K$_3$Li$_2$I$_5$ (space group Imm2) by HSE06 => theoretical E$_g$^dir 4.772 eV
β-V$_2$O$_5$, biaxial ε$_∥$ = -1.2%, (001) plane by DD-r2SCANH => theoretical E$_g$^dir 3.483 eV; vs experiment: unstrained V2O5 (Pmmn): smallest direct gap 2.3 eV (powder, diffuse reflectance)
K$_2$AuH$_5$ (space group I4mm) by MGGAC => theoretical E$_g$^dir 2.193 eV
rhombohedral KNbO$_3$, under uniaxial strain of +1.5% in the [1$\bar{1}$00] direction, other dimensions fixed by r2SCAN => theoretical E$_g$^dir 3.737 eV
Li$_2$ZnSiSe$_4$ (space group I$\bar{4}$), cell parameters taken from Li$_2$CdSiSe$_4$ by HSE06 => theoretical E$_g$^dir 3.522 eV
Ca$_4$AsSbO (space group I4mm), biaxial ε$_∥$ = +1.6%, (100) plane by PBEsol+D3 => theoretical E$_g$^dir 1.208 eV
Cu$_2$CdTiS$_2$Se$_2$ (space group Fmm2) by LDA+U => theoretical E$_g$^dir 0.872 eV
ZrO$_2$ (space group C2/m) by SOGGA11 => theoretical E$_g$^dir 4.716 eV; vs experiment: ZrO2 (monoclinic, P21/c): smallest direct gap 5.3 eV (electron energy loss spectroscopy)